Calculated properties

Formula; Symmetry; Theory; Result; experiment
trigonal Cs2F6GaLi; P-3m1; hybrid DFT (HSE06); theoretical smallest direct gap 8.81 eV; -
tetragonal As2OSr4; I4/mmm; hybrid DFT (HSE06); theoretical smallest direct gap 1.91 eV; -
Mg2Si; Fm-3m; r²SCAN0; "theoretical smallest direct gap 3.49 eV; mass density 2.01 g/cm3; decomposition energy (negative if stable) -92 meV per atom"; smallest direct gap 2.17 eV (roughly, at 77 K, by reflectivity), density 2 g/cm³ (293 K, approximate value)
rhombohedral Ag3F3MoO3; R3; hybrid DFT (HSE06); theoretical smallest direct gap 3.64 eV; -
monoclinic BaBi2Mo4O16; C2/c; hybrid DFT (HSE06); theoretical smallest direct gap 3.91 eV; -
rhombohedral GeInSe3; R-3; hybrid DFT (HSE06); theoretical smallest direct gap 1.82 eV; -
orthorhombic Mg7N6Si; Ibam; hybrid DFT (HSE06); theoretical smallest direct gap 2.97 eV; -
monoclinic Li5NbO5; C2/m; hybrid DFT (HSE06); "theoretical smallest direct gap 4.77 eV; theoretical band-gap energy (incl. SOC) 4.63 eV"; -